rock-salt YBi in Fm-3m, neutral Bi vacancy, 32-atom cell | DFT (PBEsol) | average outward displacement of the defect's nearest neighbors: 0.014 Å | largest host-atom relaxation distance: 0.018 Å
ordered Ga0.375Al0.625As in P3m1, Sn_Ga (site 2 of 3), sublattice concentration 1/9 | MS2 | calculated E_gap (HOMO-LUMO): 0.000 eV
LiBSe2 in P3m1, (11-20) facet, t_film = 3.5 Å | DFT-LDA | mean nearest-neighbour distance: 2.043 Å | geometric slab thickness excluding atomic radii: 2.539 Å | shortest nearest-neighbor distance: 1.893 Å
ordered SnS0.5Se1.5 in Cm, 2D slab, 1L | PBEsol+D3 (remark: doubtful) | average electron effective mass: 0.32 m_e
GeNiSi in F-43m | DFT (PBEsol) | calculated band-gap energy: 0.00 eV
Sn3GeHf2N8 in Pm | DFT (PBEsol) (remark: doubtful) | mh* (harmonic average over directions): 1.379 m_e
titanium oxide (TiO2) in Pnma, (001) facet, t_film = 18.1 Å | rSCAN | VBM depth below vacuum: 6.98 eV; vs expt.: TiO2 (P42/mnm): ionisation energy 7.36 eV (single crystal, (001) face, photoelectron spectroscopy)
ordered PbS0.8Se0.2 in R-3m, (11-20) facet, t_film = 4.2 Å | PET-OMat-S (machine-learned potential) | surface energy per unit area: 0.18 J m-2
Zr3Se4Te2 in P3m1, F_i[0], 36-atom simulation cell, with respect to the elemental phases | r2SCAN meta-GGA (remark: doubtful: it includes the strain energy of another functional's geometry) | defect formation energy: -2.35 eV
titanium niobium vanadium silicide (Ti2NbVSi8) in Pmm2, Ge_Si (site 1 of 8), with 6.25% germanium | DFT (PBE) | mean density of states in a window of roughly ±0.4 eV centred on EF: 0.453 states/eV per atom
intermetallic MnFeNi in P3m1, Va_Ni[0], supercell of 27 atoms | DFT (PBEsol) (remark: doubtful) | average outward displacement of the defect's nearest neighbors: -0.024 Å | largest host-atom relaxation distance: 0.032 Å
rhodium germanide (RhGe), thin film exposing the (100) face, thickness of about 9 Å, with substitution of the outermost Ge by Si | DFT (PBEsol) | mean density of states in a window of roughly ±0.2 eV centred on EF: 0.614 states/eV per atom
intermetallic RhCo in R-3m, (11-20) facet, t_film = 7.9 Å | DFT (PBE) | surface energy per unit area: 2.20 J m-2
ordered Ge2.5Si0.5N4 in Pm, Cu_i[0], supercell of 28 atoms | MS2 | calculated largest energy gap near the Fermi level: 1.731 eV | calculated E_gap (HOMO-LUMO): 0.000 eV
PbSb2Te4, 2D slab | r2SCAN meta-GGA | mh* (harmonic average over directions): 0.279 m_e
Pb3Sn2S2Se3 in R-3m, (11-20) surface, 8.6 Å film | HSEsol | calculated band-gap energy: 1.55 eV
CdZnSeTe in R3m, (11-20) facet, t_film = 8.8 Å | PBE+D3 | VBM depth below vacuum: 5.35 eV
ordered GaP0.6As0.4 in R3m, (11-20) facet, t_film = 5.9 Å | DFT (PBE) | calculated minimum direct energy gap: 0.657 eV; vs expt.: GaP0.6As0.4 (alloy, F-43m): smallest direct gap 2.16 eV (polycrystal, 1e+17 carriers per cm³, 300 K, electroreflectance)
CaFCl in P6_3/mmc, (11-20) facet, t_film = 3.9 Å | HSE06@PBE | calculated minimum direct energy gap: 7.424 eV
CrNbC2 in R-3m, neutral O interstitial, 28-atom cell, from the pure elements | r2SCAN+rVV10 (remark: doubtful: it includes the strain energy of another functional's geometry) | defect formation energy: 3.34 eV
silver copper indium sulfide (AgCuIn2S4) in I-4, Va_In[0] (site 1 of 2), supercell of 32 atoms | PBE+D3(BJ) | calculated largest energy gap near the Fermi level: 0.324 eV | calculated E_gap (HOMO-LUMO): 0.000 eV
ferroelectric LiTaO3 in R3c, (11-20) surface, 5.1 Å film | DFT (PBEsol) | surface energy per unit area: 1.13 J m-2
intermetallic NiCuAl2 in P4/mmm | DFT-LDA | mean density of states in a window of roughly ±0.2 eV centred on EF: 0.228 states/eV per atom
Tl2Ga2Se3Te in P3m1, Mg_Tl (next to 3 Te and 1 Tl), with 12.5% magnesium | PBE+D4 (remark: doubtful) | total spin moment per cell: 0.465 Bohr magnetons | maximum spin magnetic moment on a single atom: 0.064 Bohr magnetons